Computed values

C7H13ClN2O5 [P21/c], +3.6% shear strain between [001] and [010]
functional: HSE06+D3(BJ)
theoretical band gap: 6.3 eV

Ag2Ga2STe3 [P1]
functional: DFT-HSE06
theoretical band gap: 1.4 eV

foordite tin niobate, under uniaxial strain of -3.6% in the [100] direction
functional: HSE12
theoretical band gap: 2.7 eV
experimental value: unstrained SnNb2O6 (C2/c): band gap = 2.3 eV

cubic Ir₂ZnAl [Pm3̄m]
functional: rVV10
theoretical band gap: 0.0 eV

rhombohedral CdIn₂SiO₆ [R3], R3 ordering, 38% unlike pairs
functional: DFT-HSE06
theoretical band gap: 2.6 eV

cubic AuIn₂ [Fm3̄m], under uniaxial strain of -0.75% in the [111] direction
functional: HISS
theoretical band gap: 0.0 eV
experimental value: unstrained AuIn2 (Fm-3m): band gap = 0 eV (a metal, no gap)

trigonal CeZrSbO₆ [P312]
functional: DFT-HSE06
remark: doubtful
theoretical band gap: 2.0 eV

monoclinic Pt₃Se₄Te₂ [Cm], pressure: 3 GPa
functional: HSE06+D3(BJ)
theoretical band gap: 0.0 eV

Rb2NbBr2I4 [C2/m]
functional: DFT-r2SCAN
theoretical band gap: 0.0 eV

triclinic C₆H₅FN₂ [P1̄]
functional: MGGAC
theoretical band gap: 4.0 eV

orthorhombic BaYLiSe₃ [Cmcm]
functional: evGW0@r2SCAN
theoretical band gap: 2.9 eV

trigonal Ba₂Al₃InO₈ [P3], constrained to the Ba₂Al₃GaO₈ lattice
functional: HISS
theoretical band gap: 5.5 eV

hexagonal Zr₂RuSi₃ [P6₃/mmc]
functional: PBEsol+DMFT
theoretical band gap: 0.0 eV

tetragonal NbNi [P4/mmm]
functional: AM05
theoretical band gap: 0.0 eV

CdMgS2 [I-42d], on the lattice of PbMgS2
functional: MN15
theoretical band gap: 3.7 eV

orthorhombic Ba₂HgSbBi [Cmc2₁], -1.5% equibiaxial strain in (001)
functional: DFT-HSE06
theoretical band gap: 0.3 eV